{"formula": "TmHf5NiSb2", "sg": "Amm2, #38", "xc": "r2SCAN meta-GGA", "volume [Å³/atom]": 21.1}
{"formula": "Cs2NaAs7", "sg": "P2_1, #4", "xc": "r2SCAN+rVV10", "density [g/cm³]": 4.10, "energy above competing phases [meV/atom]": 39, "cohesive energy [eV/atom]": 2.83}
{"formula": "CdB2S4", "sg": "I-4, #82", "xc": "DFT (PBE)", "energy of formation [eV/atom]": -0.43}
{"formula": "chalcopyrite ZnSiAs2", "observed": "refractive index 3.1 (experimental value quoted from a compilation)", "xc": "r2SCAN, on the structure from r2SCAN, of the electrons alone, at long wavelengths", "refractive index in r2SCAN": 3.319, "birefringence in r2SCAN": 0.034}
{"formula": "Ac3SbTe3", "sg": "R3c, #161", "xc": "HSE06 hybrid DFT", "calculated least direct gap [eV]": 1.28}
{"formula": "KScS2", "sg": "R-3m, #166", "xc": "r2SCAN+rVV10", "shear modulus [GPa]": 36, "Young's modulus [GPa]": 89}
{"formula": "Mn6P2Se3", "sg": "R3m, #160", "xc": "r2SCAN+rVV10", "net moment [μB/atom]": 0.00}
{"formula": "MgCd4TeSe4", "sg": "I-4m2, #119", "xc": "HSE06 hybrid DFT", "calculated least direct gap [eV]": 1.55}
{"formula": "MnSiF6", "sg": "P312, #149", "xc": "r2SCAN+U", "calculated least direct gap [eV]": 5.86}
{"formula": "InBr", "sg": "Pnma, #62", "observed": "InBr (TlI type, Cmcm): formation enthalpy -175 kJ/mol", "xc": "DFT (PBE)", "energy of formation [eV/atom]": -0.69}
{"formula": "CuHfNS", "sg": "P4/nmm, #129", "xc": "HSE06 hybrid DFT", "calculated least direct gap [eV]": 1.92}
{"formula": "Co3V2O10", "sg": "R-3m, #166", "xc": "r2SCAN meta-GGA", "remark": "the magnetic order is undecided", "largest atomic moment [μB]": 0.24, "magnetisation [T]": 0.06, "size of the spin polarisation at Fermi level [%]": 100, "lead of parallel spins over the best other order [meV per magnetic atom]": 0.0}